| crystal | symmetry | system | method | ionization potential [eV] | experiment |
|---|---|---|---|---|---|
| Pb2SSe | P4/mmm | (110) surface, 12.0 Å film | DFT-LDA | 4.56 | - |
| Bi4Sb2Se9 | - | two-dimensional crystal | HSE | 5.96 | - |
| GaP (gallium phosphide) | - | (110) surface, thickness t = 9.6 Å | r²SCAN | 5.56 | ionisation energy = 5.95 eV ((110) face) |
| hexagonal MgIn2TiN4 (magnesium indium titanium nitride) | P-6m2 | (11-20) surface, thickness t = 5.3 Å | GGA-PBE | 4.45 | - |